Computed values

Experiment gives unstrained AlP (F-43m) a band gap of 2.45 eV (300 K, indirect). We ran GW (G0W0@PBE) on zinc-blende aluminum phosphide (+1.12% [110]/[001] shear strain) and found that its calculated energy gap is 2.22 eV.
When AlAsIn2P2 [P3m1, no. 156] is calculated with LAK, the harmonic average of the effective mass of holes over crystal directions is 0.256 m_e.
We ran PBE on CGe2Sn3 [I-4m2, no. 119] and found that its enthalpy of formation is 0.46 eV per atom.
When MgSnSiO5 [Amm2] (+0.8% uniaxial strain along [001]) is calculated with r²SCAN (remark: doubtful), the harmonic average of the effective mass of holes over crystal directions is 2.733 m_e.
We ran PET-MAD-S 1.6 (machine-learned potential) on LiAsF6 (lithium hexafluoroarsenate) [R-3, no. 148] (under biaxial strain of -0.8% in the (0001) plane) and found that its volume per atom is 11.4 Å^3/atom.
We ran r²SCAN on RhCuAl2 [P2/m] (on the lattice of NiCuAl2) and found that its calculated energy gap is 0.00 eV.
In the lab, GaSe (R3m) shows a band gap of 2.1 eV (Photoluminescence). When γ-GaSe [R3m] is calculated with GW (G0W0@PBE), the calculated energy gap is 1.96 eV.
When cubic CsTlCl3 [Fm-3m] (+3% uniaxial strain along [111]) is calculated with SevenNet-0 (machine-learned potential), the volume per atom is 36.4 Å^3/atom.
We ran PET-OMat-S (machine-learned potential) on AgNi [P-6m2, no. 187] and found that its volume per atom is 14.3 Å^3/atom.
When MgO3Zn2 [Cm, no. 8] is calculated with PBEsol, the crystal density is 4.738 g/cc, the mean NN distance is 1.971 angstrom, the lattice parameter a is 16.88 angstrom, the b lattice parameter is 3.259 angstrom, the cell length c is 5.175 angstrom and the lattice parameter β (conventional cell) is 90.00 deg.
We ran PBE on Ta4AlC3 [P63/mmc] (-1.2% biaxial strain in the (0001) plane) and found that its average DOS within approximately ±0.4 eV of the Fermi level is 0.301 states/eV per atom.
We ran r²SCAN on B4N3P [Amm2, no. 38] and found that its frequency of the lowest Γ-point optical mode (negative values denote imaginary frequencies) is 301.5 cm-1.
We ran MACE-MPA-0 (machine-learned potential) on GeO8SiSn2 [Cmm2, no. 35] and found that its volume per atom is 10.6 Å^3/atom.
When HgAlInTe2Se2 [C2] is calculated with r²SCAN+D4, the calculated Eg^dir is 1.152 eV.
When titanium dioxide(B) [C2/m, no. 12] (biaxially strained by +2.4% in the (001) plane, cell otherwise fixed) is calculated with PBEsol, the ΔE vs. the undeformed cell is 18.02 meV per atom and the ⟨σ∥⟩ (tension positive) is 9.665 GPa.
In the lab, PdCoO2 (R-3m) shows a = 2.831, c = 17.746 Å (delafossite 3R, hexagonal setting, powder X-ray diffraction). We ran PBEsol on delafossite PdCoO2 [R-3m] and found that its crystal density is 8.133 g/cc, its mean NN distance is 1.909 angstrom, its lattice parameter a is 2.814 angstrom and its mean bond length between the Pd site and its 2 nearest neighbours is 1.983 angstrom.
We ran PBEsol on CdSb2Si [P4/mmm, no. 123] and found that its crystal density is 7.080 g/cc, its mean NN distance is 3.017 angstrom, its lattice parameter a is 3.455 angstrom, its cell length c is 7.546 angstrom and its mean bond length between the Cd site and its 8 nearest neighbours is 3.244 angstrom.
When ZrGa2-type Al2Ti (+2% [010] uniaxial strain) is calculated with PBE, the frequency of the lowest Γ-point optical mode (negative values denote imaginary frequencies) is 206.1 cm-1.
When MgPb [P-6m2, no. 187] is calculated with PBEsol (remark: doubtful), the mean Fermi velocity ⟨vF⟩ is 11.50 10⁵ m/s.
We ran PBE+D3(BJ) on HgMg2Te3 [P3m1, no. 156] and found that its harmonic average of the effective mass of holes over crystal directions is 0.179 m_e.
When PbGeO3 (phase not stated) is measured, the density is 6.54 g/cm³ (single crystal). We ran PBE+D3(BJ) on PbGeO3 (lead metagermanate) [Cmcm, no. 63] and found that its lattice parameter a is 2.996 angstrom, its b lattice parameter is 11.04 angstrom, its cell length c is 7.501 angstrom, its crystal density is 8.775 g/cc and its mean NN distance is 2.055 angstrom.
We ran PBEsol on LaLiO6Ti2 [P4/mmm, no. 123] and found that its calculated Eg^dir is 2.169 eV.
When MnPt [P4/mmm, no. 123] (+2% [001] uniaxial strain) is calculated with PBEsol, the net spin moment is 0.00 μB/atom.
We ran GFN1-xTB (tight binding) on GeSi3 [P3m1] (+2.4% biaxial strain in the (0001) plane) and found that its volume per atom is 23.4 Å^3/atom.